Compound, Space group, System, Theory, Remark, Result, experiment
tetragonal Zn3CoN, No. 123, -, r²SCAN+SOC, -, net magnetization 0.18 μ_B/atom, -
orthorhombic Sc2TiN, No. 71, -, PET-OMAD-S (machine-learned potential), -, average volume per atom 16.4 Å³ per atom, -
hexagonal CaAuAs, No. 187, -, optPBE-vdW, -, incompressibility 60 GPa, -
cubic FrCdI3, No. 221, -, PBEsol, -, "highest Γ-point phonon frequency of the simulation cell 112.1 1/cm; VRH Poisson's ratio 0.300; speed of sound (longitudinal, polycrystalline) 2.542 km/s; shear sound speed (polycrystalline) 1.358 km/s; ΘD (elastic) 130.8 K", -
monoclinic KAgZnS2, No. 13, -, mTASK, -, electron band mass 0.75 m₀, -
tetragonal Y3Au2Ga, No. 123, -, HSE12s+SOC, -, average volume per atom 23.1 Å³ per atom, -
hexagonal AuCd5, No. 189, -, MS0, -, N(E) within ~0.2 eV of EF 0.191 states/eV per atom, -
orthorhombic ordered Mg0.5Zn0.5Te, No. 26, -, MS0, doubtful: it includes the strain energy of another functional's geometry, formation energy per atom -0.69 eV atom⁻¹, -
Cs2SiCl6, Fm-3m, -, PBEsol, -, average volume per atom 29.0 Å³ per atom, -
triclinic Si2Sb2TeSe5, No. 1, -, M06-SX, -, calculated electronic band gap 1.27 eV, -
cubic Ga2Si2O7, No. 227, -, PBEsol, -, "lowest zone-center optical phonon frequency (negative if imaginary) -112.5 1/cm; relative permittivity εr (electronic contribution, averaged over directions) 4.409; orientationally averaged refractive index in the long-wavelength limit 2.100; linear birefringence (e-ray index minus o-ray index) 0.000", -
Na2TlInF6, R3, -, r²SCAN+D4, doubtful, hole eff. mass (directional harmonic avg.) 3.352 m₀, -
rhombohedral In3Al2AsSb4, No. 160, -1% biaxial strain in the (0001) plane, B1WC, -, calculated minimum direct energy gap 0.382 eV, -
triclinic WRu, No. 2, -, r²SCAN-L, -, N(E) within ~0.4 eV of EF 0.781 states/eV per atom, -
cubic Co3PtN, No. 221, -, BEEF-vdW, -, N(E) within ~0.2 eV of EF 1.063 states/eV per atom; spin polarisation of the electronic states near the Fermi level -74.40 %; maximum spin magnetic moment on a single atom 1.606 μB, -
orthorhombic VAu2, No. 63, -, r²SCAN, -, N(E) within ~0.4 eV of EF 0.543 states/eV per atom; maximum spin magnetic moment on a single atom 2.298 μB, -
stannite Cu2CdSiTe4, -, -, PBEsol, -, average volume per atom 27.3 Å³ per atom, -
tetragonal beryllium oxide (BeO), No. 136, +1% biaxial strain in the (110) plane, PET-OMat-S (machine-learned potential), -, average volume per atom 7.4 Å³ per atom, unstrained BeO (P42/mnm): volume = 6.97 Å³/atom (diffraction)
orthorhombic TaNb3Au, No. 65, -, r²SCAN, -, N(E) within ~0.4 eV of EF 0.921 states/eV per atom; highest Γ-point phonon frequency of the simulation cell 224.1 1/cm; energy relative to the composition-weighted average of Ta4Au and Nb4Au in their Fmmm forms -10.37 meV per atom, -
Mg2YPd3, P4/mmm, -, r²SCAN, -, bulk resistivity at room temperature 9.5 uOhm cm, -
In3GaP2As2, Amm2, -, r²SCAN, without LO-TO splitting, highest phonon wavenumber at q = 0 (without LO–TO splitting) 328 1/cm, -
triclinic TaN2F4, No. 2, on the lattice of VN2F4, r²SCAN+D3(BJ), -, lowest zone-center optical phonon frequency (negative if imaginary) 35.64 1/cm, -
AgSeO3, P21/m, -, r²SCAN, without LO-TO splitting, highest phonon wavenumber at q = 0 (without LO–TO splitting) 815 1/cm, -
orthorhombic MgZnSiO4, No. 74, -, HSE06, -, calculated electronic band gap 4.95 eV, -